Calculated properties

According to PBE+D3, CdSnN$_2$ (cadmium tin nitride) in P-4m2, no. 115 has a ΔE$_f$ of 0.24 eV/atom.

According to MACE-MPA-0 (machine-learned potential), ordered Sn$_{0.25}$Si$_{0.75}$ in P-4m2, no. 115 (+1.2% shear strain between [001] and [100]) has an E$_{strained}$ − E$_{unstrained}$ of 0.400 meV atom⁻¹ and a shear stress of 0.447 GPa.

At the PET-OMat-S (machine-learned potential) level, RuPtS4 in Cmmm shows a volume per atom of 18.2 Å3/atom.

At the DFT (PBEsol) level, ScZrGa$_2$ in Pmmm, no. 47 shows a density of states within about 0.2 eV of the Fermi energy of 0.795 states/eV per atom and a mean Fermi velocity ⟨v$_F$⟩ of 3.427 10⁵ m/s.

According to PBE+U, MnB$_3$O$_6$ in Ibam, no. 72 has a lattice constant a of 6.097 Å, a lattice parameter b of 8.301 Å and a c-axis length of 7.566 Å.

At the PET-MAD-S 1.6 (machine-learned potential) level, InAl$_2$AsP$_2$ in Cm, no. 8 shows a minimum optical phonon frequency ω$_{min}$ at the Γ point (imaginary modes negative) of 81.85 cm^-1.

At the DFT (PBEsol) level, KAgTe in P4/nmm, no. 129 shows a ΔE$_f$ of -0.59 eV/atom.

At the DFT (LDA) level, Ta$_3$AlC$_2$ MAX phase (-3% uniaxial strain along [0001]) shows a ⟨ε$_⊥$⟩ of 0.852 %.

According to DFT (PBEsol), CuAu-ordered Al$_{0.5}$Ga$_{0.5}$N has a static dielectric constant κ of 9.3.

According to DFT (PBEsol), rhombohedral germanium selenide in R3m, no. 160 (remark: without LO-TO splitting) has a highest phonon wavenumber at q = 0 (without LO–TO splitting) of 126 cm^-1. Measurements on GeSe (gamma, hexagonal layered, P63mc) find a highest zone-centre phonon of 269 cm⁻¹ (Raman spectroscopy).

At the DFT (PBEsol) level, RuNiCu$_2$ in P4/mmm, no. 123 shows a net spin moment of 0.38 μB per atom.

According to PBE+D3(BJ), Al$_2$BiBr in Cm, no. 8 (remark: doubtful: the gap is so narrow that the bands may be inverted) has an average electron effective mass of 0.21 mₑ.